At the PBEsol level, BaSrCuO3 (Imm2, orthorhombic) shows a lattice parameter a of 3.661 Å, a lattice constant b of 4.028 Å, a unit-cell parameter c of 12.74 Å, a ρ_calc of 5.946 g/cm3, a mean NN distance of 2.150 Å and a minimum interatomic distance of 1.898 Å.

At the PBE level, CoCuAl2 (Cmme) shows a lattice parameter a of 5.020 Å, a lattice constant b of 7.906 Å, a unit-cell parameter c of 5.042 Å, a ρ_calc of 5.857 g/cm3, a mean NN distance of 2.504 Å and a minimum interatomic distance of 2.501 Å.

At the r2SCAN level, B substituting for Si (site 1 of 2) in Mg4SnGeSi2N8 (P1) (1 in 4) shows a lattice parameter a of 5.108 Å, a lattice constant b of 5.466 Å, a unit-cell parameter c of 6.558 Å, a ⟨d⟩ from the doped site to its 4 NNs of 1.619 Å and a relative change in volume per atom of -1.746 %.

At the PBEsol level, Fe_{Co} (site 1 of 4) in CoPd (P3m1, trigonal) (6.25% Fe) shows a lattice parameter a of 2.646 Å, a unit-cell parameter c of 16.80 Å, a ⟨d⟩ from the doped site to its 12 NNs of 2.627 Å and a relative change in volume per atom of 0.178 %.

At the PBEsol level, Na4CuPdF8 (P-1, triclinic) shows a lattice parameter a of 3.328 Å, a lattice constant b of 5.803 Å and a unit-cell parameter c of 9.316 Å.

At the PBEsol level, Cd2Zn3S5 (R3m) shows a lattice parameter a of 3.904 Å, a unit-cell parameter c of 48.49 Å, a ρ_calc of 4.524 g/cm3, a mean NN distance of 2.357 Å and a minimum interatomic distance of 2.308 Å.

At the PBEsol level, As substituting for S in AgInSSe (R3m) (1 in 7) shows a lattice parameter a of 3.867 Å, a unit-cell parameter c of 19.01 Å, a ⟨d⟩ from the doped site to its 6 NNs of 2.716 Å and a relative change in volume per atom of 0.574 %.

According to PBE, Si8O15N (C2, monoclinic) has a lattice parameter a of 10.09 Å, a lattice constant b of 10.04 Å and a unit-cell parameter c of 8.985 Å.

As measured, CdCl2 (R-3m) has a = 3.85, c = 17.46 Å (CdCl2 type) and a density of 4.05 g/cm³ (298 K). According to r²SCAN+D3(BJ), CdCl2 (R-3m, rhombohedral) has a lattice parameter a of 3.842 Å, a unit-cell parameter c of 17.38 Å, a ρ_calc of 4.112 g/cm3, a mean NN distance of 2.642 Å and an average interlayer spacing of 5.792 Å.

When ZnO (F-43m) is measured, a = 4.463 Å (zinc blende). When ZnO (zincite, P63mc) is measured, the density is 5.6 g/cm³. According to PBE, ZnO (F-43m) has a lattice parameter a of 4.629 Å, a ρ_calc of 5.449 g/cm3, a mean NN distance of 2.004 Å and a mean bond length at the Zn site for 4-fold coordination of 2.004 Å.

According to LDA, Sn4S5Se3 (R3m) has a lattice parameter a of 7.357 Å and a unit-cell parameter c of 18.19 Å.

According to LDA, TiVSi4 (Amm2, orthorhombic) has a lattice parameter a of 3.520 Å, a lattice constant b of 3.422 Å, a unit-cell parameter c of 12.94 Å, a ρ_calc of 4.501 g/cm3, a mean NN distance of 2.445 Å and a minimum interatomic distance of 2.364 Å.

According to r2SCAN, a sheet of AlGaTe2 has a lattice parameter a of 4.087 Å, a lattice constant b of 10.05 Å and a vertical distance between the top and bottom atoms of 3.580 Å.

According to PBE, MnCuZn2 (P4/mmm, tetragonal) has a lattice parameter a of 2.713 Å, a unit-cell parameter c of 7.184 Å, a ρ_calc of 7.830 g/cm3, a mean NN distance of 2.623 Å and a minimum interatomic distance of 2.619 Å.

At the PBEsol level, W_{Mo} (site 2 of 2) in delta-MoN (P63mc, hexagonal) (12.5% W) shows a lattice parameter a of 5.686 Å, a unit-cell parameter c of 5.636 Å, a ⟨d⟩ from the doped site to its 6 NNs of 2.153 Å and a relative change in volume per atom of 0.193 %.

According to r2SCAN, Zr_{Hf} (next to 1 C and 5 N) in Hf4CN3 (C2/m, monoclinic) (6.25% Zr) has a lattice parameter a of 10.67 Å, a lattice constant b of 3.215 Å, a unit-cell parameter c of 5.574 Å, a ⟨d⟩ from the doped site to its 6 NNs of 2.307 Å and a relative change in volume per atom of 0.322 %.

According to PBEsol, Y_{Zr} (site 1 of 3) in ordered Hf0.25Zr0.75S2 (Pm, monoclinic) (1 in 6) has a lattice parameter a of 6.470 Å, a lattice constant b of 3.792 Å, a unit-cell parameter c of 9.734 Å, a ⟨d⟩ from the doped site to its 7 NNs of 2.713 Å and a relative change in volume per atom of 1.585 %.

According to PBE+D3(BJ), Hf2Zr2S5Se3 (Cm, monoclinic) has a lattice parameter a of 13.35 Å, a lattice constant b of 3.659 Å, a unit-cell parameter c of 12.65 Å, a ρ_calc of 5.695 g/cm3, a mean NN distance of 2.571 Å and a lattice parameter β (conventional cell) of 117.9 degrees.

At the PBEsol level, ZrTi2VSi4 (Pmmm, orthorhombic) shows a lattice parameter a of 3.589 Å, a lattice constant b of 4.297 Å, a unit-cell parameter c of 7.564 Å, a ρ_calc of 4.985 g/cm3, a mean NN distance of 2.570 Å and a mean bond length at the Zr site for 12-fold coordination of 2.805 Å.

Experiment gives Na2SiO3 (Cmc21) a = 10.43, b = 6.02, c = 4.81 Å (diffraction, on the paper's own axes). At the PBEsol level, Na2SiO3 (Cmc21, orthorhombic) shows a lattice parameter a of 10.55 Å, a lattice constant b of 6.097 Å and a unit-cell parameter c of 4.819 Å.

At the PBE level, Ag2Tl2AsCl (Pmn21, orthorhombic) shows a lattice parameter a of 4.579 Å, a lattice constant b of 9.208 Å, a unit-cell parameter c of 8.288 Å, a ρ_calc of 6.984 g/cm3, a mean NN distance of 2.688 Å and a minimum interatomic distance of 2.432 Å.

At the PBEsol level, Si_{P} in Ca2SnPCl3 (P4/mmm, tetragonal) (1 in 4) shows a lattice parameter a of 5.771 Å, a unit-cell parameter c of 5.527 Å, a ⟨d⟩ from the doped site to its 6 NNs of 2.837 Å and a relative change in volume per atom of 0.742 %.

At the PBE level, PdNi3Ge2Si2 (Pm, monoclinic) shows a lattice parameter a of 5.435 Å, a lattice constant b of 3.429 Å, a unit-cell parameter c of 5.889 Å, a ρ_calc of 7.323 g/cm3, a mean NN distance of 2.355 Å and a mean bond length at the Pd site for 10-fold coordination of 2.643 Å.

According to PBEsol, Cu2ZnSnS2Se2 (Fmm2, orthorhombic) has a lattice parameter a of 7.753 Å, a lattice constant b of 7.836 Å and a unit-cell parameter c of 11.07 Å.

According to PBE, a sheet of Pb2SO (remark: doubtful) has a lattice parameter a of 4.614 Å.

According to PBEsol, As_{S} in beta-Zr2N2S (1 in 6) has a lattice parameter a of 3.593 Å, a unit-cell parameter c of 12.85 Å, a ⟨d⟩ from the doped site to its 12 NNs of 2.996 Å and a relative change in volume per atom of 1.072 %.

At the PBEsol level, TiNbN2 (I41/amd, tetragonal) shows a lattice parameter a of 4.299 Å and a unit-cell parameter c of 8.592 Å.

At the PBEsol level, Li_{Zn} (4-fold site) in NaZn4As3 (R-3m, rhombohedral) (6.25% Li) shows a lattice parameter a of 4.098 Å, a unit-cell parameter c of 32.70 Å, a ⟨d⟩ from the doped site to its 4 NNs of 2.603 Å and a relative change in volume per atom of -0.614 %.

At the PBE level, Cd_{In} in CuAu-ordered In0.5Ga0.5P (P-4m2, tetragonal) (1 in 8) shows a lattice parameter a of 4.029 Å, a unit-cell parameter c of 5.785 Å, a ⟨d⟩ from the doped site to its 4 NNs of 2.547 Å and a relative change in volume per atom of -0.251 %.

As measured, unstrained LiC6 (P6/mmm) has a = 4.32, c = 3.7 Å (in situ neutron powder diffraction). At the PBEsol level, LiC6 (P6/mmm) (under -3% of biaxial strain in the (0001) plane) shows a lattice parameter a of 4.180 Å and a unit-cell parameter c of 3.653 Å.

Experimentally, SrCu2Ga (R-3m) has a = 4.271, c = 15.925 Å (diffraction). At the PBEsol level, SrCu2Ga (R-3m) shows a lattice parameter a of 4.234 Å, a unit-cell parameter c of 15.84 Å, a ρ_calc of 5.762 g/cm3, a mean NN distance of 2.602 Å and a minimum interatomic distance of 2.470 Å.

At the PBE+D3(BJ) level, Pb_{Bi} in BiSb3SeTe5 (Cm, monoclinic) (1 in 4) shows a lattice parameter a of 7.349 Å, a lattice constant b of 4.243 Å, a unit-cell parameter c of 19.95 Å, a ⟨d⟩ from the doped site to its 6 NNs of 3.164 Å and a relative change in volume per atom of -0.557 %.